Computed values

RuCoNiAl6 in P3m1, on the lattice of RuCoNiSi6
functional: r2SCAN meta-GGA
electronic DOS in a window of about ±0.2 eV centered on the Fermi energy: 0.414 states/eV per atom

rhombohedral barium metatitanate in R3m, No. 160
functional: HSE06 hybrid DFT
computed E<sub>g</sub>: 4.02 eV
observed: BaTiO3 (perovskite, P4mm): band gap 3.3 eV (approximate)

moschelite (HgI) in I4/mmm, at 1 GPa
functional: vdW-DF-cx
electron band mass: 0.18 mₑ

antifluorite sodium monosulfide
functional: GW (G0W0@PBE)
computed E<sub>g</sub>: 4.17 eV

GeSiO4 in Cmmm, +4.5% shear strain between [001] and [010]
functional: r2SCAN meta-GGA
static dielectric constant: 12.0

L12 Ni<sub>3</sub>Fe in Pm-3m, No. 221, at p = 5 GPa
functional: DFT (PBEsol)
remark: without LO-TO splitting
highest-frequency Γ mode without LO–TO splitting: 301 cm⁻¹

LiZnAlF6 in P312
functional: PW91
m<sub>h</sub>* (harmonic average over directions): 2.342 mₑ
Hill-averaged shear modulus G<sub>H</sub>: 41.24 GPa
Hill Young's modulus E<sub>H</sub>: 106.5 GPa
second-order elastic constant C<sub>11</sub>: 139.4 GPa
second-order elastic constant C<sub>12</sub>: 56.21 GPa

Ca3Li3SbPAs in P-6
functional: DFT (PBEsol)
mean atomic volume: 21.2 Å³ per atom

alpha-trisilicon tetranitride, +3% (11-20) biaxial strain
functional: GFN1-xTB (tight binding)
electron band mass: 0.99 mₑ
observed: Si3N4 (amorphous): electron mass 0.5 m_e (film, approximate value)

open-framework elemental silicon (Si24), +3% biaxial strain parallel to (100), zero out-of-plane strain
functional: r2SCAN+rVV10
electron band mass: 0.28 mₑ
observed: unstrained Si (Fd-3m): electron mass 0.26 mₑ (a conductivity mass)

Y<sub>3</sub>Ni<sub>13</sub>B<sub>2</sub> in P6/mmm, No. 191
functional: DFT (PBEsol)
a: 4.875 Å
cell parameter along the c axis: 10.78 Å
ρ<sub>calc</sub>: 7.869 g/cm³
average nearest-neighbor distance: 2.302 Å
shortest B–neighbor distance in the first coordination shell: 2.022 Å
d<sub>max</sub> from B to its first coordination shell: 2.022 Å
observed: a = 4.952, c = 10.906 Å (1.8 K, neutron powder diffraction)

Rb<sub>4</sub>NCl in C2/m, No. 12
functional: DFT (PBEsol)
a: 14.99 Å
unit-cell parameter b: 4.518 Å
cell parameter along the c axis: 8.217 Å
ρ<sub>calc</sub>: 2.373 g/cm³
average nearest-neighbor distance: 2.887 Å
cell angle beta (conventional cell): 100.0 degrees

beta-tritin tetranitride in P6<sub>3</sub>/m, No. 176
functional: DFT (PBE)
second-order elastic constant C<sub>44</sub>: 33.27 GPa
Hill-averaged Poisson ratio: 0.353
calculated Vickers hardness (empirical relation): 5.244 GPa
longitudinal sound speed in the polycrystalline material: 5.186 km s⁻¹
S-wave velocity of the polycrystalline material: 2.469 km s⁻¹
θ<sub>D</sub> from elastic constants: 320.6 K
observed: Sn3N4 (γ, spinel, Fd-3m): Vickers hardness 11 GPa

GeSi<sub>5</sub>N<sub>8</sub> in I-4, No. 82
functional: DFT (PBE)
electron band mass: 0.83 mₑ

potassium scandium tetrafluoride in I-4m2, No. 119
functional: r2SCAN meta-GGA
direction-averaged optical dielectric constant: 1.982

BaAl<sub>2</sub>SnO<sub>6</sub> in R32, No. 155, at p = 1.5 GPa
functional: DFT (PBE)
mean atomic volume: 11.4 Å³ per atom